Simulation summary

At the r2SCAN0 level, NaMnF₃ (#62) shows a volume of 12 Å³/atom. When NaMnF3 (Pnma) is measured, the volume is 12.76 Å³/atom (diffraction). At the PBE0 level, parawollastonite-type CdSiO₃ shows an energy of formation of -2.2 eV/atom. Measurements on CdSiO3 (P21/c) find a formation enthalpy of -1189 kJ/mol (monoclinic, 298 K). At the PBE0 level, Cr₅Si₃ (#140) shows a lattice constant a of 9.608 Å and a lattice constant c of 4.686 Å. As measured, it has a = 9.19 Å (tI32). At the vdW-DF2 level, Bi₁₂SiO₂₀ (#197) shows a bulk modulus of 50 GPa. Measurements on it find a bulk modulus of 63 GPa (powder, synchrotron X-ray diffraction under pressure). At the revPBE level, HfGeO4 (I41/a) shows a bulk modulus of 198 GPa. As measured, it has a bulk modulus of 242 GPa (high-pressure angle-dispersive powder X-ray diffraction). At the optB88-vdW level, chalcopyrite CuGaS₂ shows an energy of formation of -0.6 eV/atom. At the r2SCAN level, TbMnO₃ (#62) (remark: the highest of several in any direction; with HSE06's ε∞) shows a LO phonon at Γ of 730 cm⁻¹. According to r2SCAN+D3, rock-salt RbH (#225) has a lattice constant a of 5.949 Å. As measured, RbH (Fm-3m) has a = 6.037 Å (X-ray diffraction).